Cl3SnTl [Pnma, no. 62]; r2SCAN+rVV10; calculated least direct gap 3.32 eV
PbTiO4 [P2/c]; r2SCAN; calculated least direct gap 2.22 eV
Li2MoO4 [P21/c, no. 14]; PBEsol; calculated least direct gap 4.38 eV
Ag2O4SiZn [I-4, no. 82]; HSE06; calculated least direct gap 2.52 eV
Si2P2S [P42/mnm]; r2SCAN; calculated least direct gap 1.41 eV
KPrTe2 [R-3m, no. 166]; HSE06 (remark: 4f levels left out); calculated least direct gap 2.64 eV
spinel MgTe4Y2; HSE06; calculated least direct gap 1.32 eV
NbO(PO4) [P4/nmm]; r2SCAN; calculated least direct gap 3.59 eV
BeCl4Ge [P21/m, no. 11]; HSE06; calculated least direct gap 4.38 eV
LiMg2InO4 [Cmmm]; r2SCAN; calculated least direct gap 3.90 eV
NdO2Rb [R-3m, no. 166]; HSE06 (remark: 4f levels left out); calculated least direct gap 4.86 eV
TlPb2O2Br [P4/nmm]; HSE06+D3; calculated least direct gap 1.28 eV; density 8.95 g/cm³; energy above competing phases 43 meV/atom
F2S2Zn3 [I-4m2, no. 119]; r2SCAN; calculated least direct gap 2.86 eV
H18Mg8Os3Si [Pm-3m, no. 221]; HSE06; calculated least direct gap 3.59 eV
Al3GaO6 [Cm, no. 8]; HSE06; calculated least direct gap 5.88 eV; vs expt.: Al3GaO6 (alloy, R-3c): band gap 7.88 eV (film, XPS energy-loss onset)
Li3AlN2 [Ia-3]; HSE06; calculated least direct gap 4.15 eV; vs expt.: band gap 4.4 eV (direct)